Computed values

formula; space group; system; functional; remark; mean electron mass [electron masses]; measured
NaClF; I4/mmm, tetragonal; -; SCAN; -; 1.08; -
CsBiSSe; R3m; -0.8% biaxial strain in the (0001) plane; r2SCAN; -; 0.23; -
AsCl5; P63/mmc, hexagonal; at the lattice parameters of SbCl5; r2SCAN; -; 0.76; -
C2H2Cl4; P21/c, monoclinic; -; PBEsol+D3(BJ); doubtful; 3.37; -
KHBr2; R-3m, rhombohedral; -; BEEF-vdW; -; 0.44; -
C5H5BrClN; Pca21, orthorhombic; at 1.5 gigapascals; rVV10; -; 2.85; -
YIrH6; R-3m, rhombohedral; -; TASK; -; 0.61; -
Mg4Zn3O7; R-3m, rhombohedral; at 8 gigapascals; r2SCAN; -; 0.38; -
InSeS; C2/m, monoclinic; -; r2SCAN; doubtful; 0.37; -
8H-SiC; -; -; mBJ; -; 0.41; SiC (α, P63mc): electron mass = 0.6 m_e (averaged effective mass)
C6H14N8NiO2; P21/c, monoclinic; -; rVV10; -; 1.63; -
Pb3ZnS4; P4/mmm, tetragonal; -; optB88-vdW; -; 0.41; -
SnBr2I2; C2/c, monoclinic; at 1 gigapascals; rev-vdW-DF2; doubtful; 0.53; -
Na2SnBrI3; I4mm; -; r2SCAN; -; 0.17; -
SrTiO3; Imma, orthorhombic; -; PBEsol; -; 0.58; SrTiO3 (Pm-3m): electron mass = 1.5 mₑ (a cyclotron mass, at a low temperature, by quantum oscillations, on electron-doped single crystals)
HfSn2SSe5; P3m1, trigonal; under uniaxial strain of -1.5% in the [1-100] direction; vdW-DF; doubtful: the differences between the cells may be largely numerical noise or rounding; 0.42; -